When TiMnSb (P4/nmm) is calculated with r²SCAN, the volume is 18 Å³/atom.

When a (01-15)-oriented surface of Zr3HfN4 (R-3m) is calculated with r²SCAN, the surface energy is 1.9 J/m2.

When Nb2Sr2O7 (Cmc2_1) is calculated with derived from HSE06, and from the study of self-trapping (r²SCAN, with the carrier's self-interaction removed), with any spin-orbit correction, the calculated band gap, with any spin-orbit shift, less the depth of the self-trapped electron's level is 3.33 eV.

When Pb6GeO8 (F-43m) is calculated with r²SCAN, the bulk modulus is 32 GPa.

When NiAs-type SnPt (pH: 1) is calculated with a Pourbaix diagram (r²SCAN, with tabulated energies of ions and oxides), the driving force to decompose in water at pH 1 and 0.8 V is 1.21 eV per atom, the share of its atoms other than O and H that dissolve or leave as gas at pH 1 and 0.8 V is 0.00 % and the volume of the solids with oxygen that it turns into at pH 1 and 0.8 V, over its own is 0.9.

When Ca_Sc in Nb3Sc11O24 (P1) is calculated with the study of a defect (r²SCAN, against HSE06's band edges, with one trapped carrier's self-interaction removed), the defect's formation energy in mid-gap, under the growth that favours it is 0.74 eV.

When MAX-phase GaV2C is calculated with r²SCAN, the density is 6.48 g/cm³, the energy above competing phases is -58 meV/atom, the cohesive energy is 5.54 eV/atom and the states at Fermi level is 0.58 per eV per atom. In the lab, GaV2C (P63/mmc) shows a density of 6.39 g/cm³ (theoretical density from lattice parameters).

When Ar_i in ferroelectric orthorhombic HfO2 is calculated with r²SCAN, the volume that one added Ar atom takes up is 22.0 Å³ and the change of the cell's net moment with one Ar atom added is 0.00 μB.